DFT results

r2SCAN predicts that an atomically thin sheet of In6 S1 Se4 Te1 (remark: doubtful) has an IP of 6.07 eV.
WC predicts that B4 Fe3 Mn1 (Pm, monoclinic) (remark: doubtful: it includes the strain energy of another functional's geometry) has a heat of formation of -0.48 eV/atom.
PBE predicts that Hg4SeTe3 (R3m) has a heat of formation of -0.25 eV/atom.
PET-OMat-S (machine-learned potential) predicts that TiTaMo4 (Amm2) has an isotropic shear modulus μ (Hill approximation) of 62.26 GPa and a Young's modulus E in the Hill approximation of 170.1 GPa.
LDA predicts that Br3 Cl3 Cs2 Sn2 (P4mm, tetragonal) has an effective mass of electrons of 0.39 m_0.
r2SCAN predicts that B2 Fe3 Ni1 (Cmcm, orthorhombic) (+2% (001) biaxial strain) has a unit-cell parameter a of 7.252 Å, a length of lattice vector b of 7.411 Å, a lattice parameter c of 4.111 Å, a mass per unit volume of 7.451 g/cc, a mean nearest-neighbour distance of 2.142 Å and a minimum first-shell distance around Fe of 2.192 Å.
PBE predicts that Zr2CSn MAX phase has a cell volume per atom of 18.2 Å^3/atom.
PBE gives Bi1 Ga1 In2 O6 (R3, rhombohedral) a bulk modulus K of 131 GPa.
SCAN predicts that Te1 Zn1 (F-43m, cubic) (+2.25% (001) biaxial strain) has an E_strained − E_unstrained of 5.673 meV atom⁻¹ and an average in-plane normal stress (+ tensile, − compressive) of 1.467 GPa.
MACE-MPA-0 (machine-learned potential) predicts that Co1 Ni3 Si8 (C2/m, monoclinic) (-0.75% (010) biaxial strain) has a cell volume per atom of 13.2 Å^3/atom.
revPBE gives O2 V1 (I41/amd, tetragonal) (remark: doubtful: it includes the strain energy of another functional's geometry) a heat of formation of -2.19 eV/atom. In experiments on O2 V1 (P21/c), the formation enthalpy is -713 kJ/mol (298 K).
SevenNet-0 (machine-learned potential) gives Ta2 W3 (Fmmm, orthorhombic) (-1.2% (010) biaxial strain) an E_strained − E_unstrained of 3.210 meV atom⁻¹ and an average in-plane normal stress (+ tensile, − compressive) of -2.609 GPa.
LDA predicts that Ga1 S1 (P63/mmc, hexagonal) (NiAs-type starting geometry) has a cell volume per atom of 17.2 Å^3/atom.
PBE predicts that Cu2 K3 O2 Rb3 (P-4m2, tetragonal) has a bulk modulus K of 15 GPa.
PBE+U gives Ba1 Cr2 O7 V1 (Pmmn, orthorhombic) a net spin moment of 0.27 Bohr magnetons per atom.
non-SCC DFTB (tight binding) predicts that SiO2 (I-4m2) (-1.5% biaxial strain in the (100) plane) has an E_strained − E_unstrained of 3.291 meV atom⁻¹ and an average in-plane normal stress (+ tensile, − compressive) of -1.756 GPa.
SCAN predicts that Ag1 Al1 Li2 N2 (Pmn21, orthorhombic) (under 12 GPa pressure) has a calculated VBM–CBM gap of 0.52 eV.
PBEsol predicts that N7 Nb6 Ta1 (R-3, rhombohedral) (under 9 GPa pressure) has a near-Fermi-level density of states (DOS, window half-width ≈ 0.4 eV) of 0.407 states/eV per atom.
PW91 gives Ba1 Hg2 Se4 Sn1 (I222, orthorhombic) (remark: doubtful: it includes the strain energy of another functional's geometry) a heat of formation of -0.72 eV/atom.
PBE+U predicts that Au4 Eu1 Pb6 (I-42m, tetragonal) has a cell volume per atom of 29.8 Å^3/atom.
HSE06@PBE gives a sheet of Ge2S3Se a calculated smallest valence-to-conduction band gap at the same k-point of 1.007 eV.
LDA predicts that Ge3Si3N8 (Pm) (-0.8% biaxial strain in the (010) plane) has a calculated VBM–CBM gap of 3.40 eV.
PBE gives fluorite ZrO2 (under 16 GPa pressure) a cell volume per atom of 10.5 Å^3/atom. Experiment gives ZrO2 (Fm-3m) at ambient pressure a volume of 11.34 Å³/atom (diffraction).
PBE+U predicts that K3 Mn1 Na1 O4 (C2/c, monoclinic) has a unit-cell parameter a of 9.988 Å, a length of lattice vector b of 10.20 Å, a lattice parameter c of 7.081 Å and a conventional unit cell angle β of 92.50 °.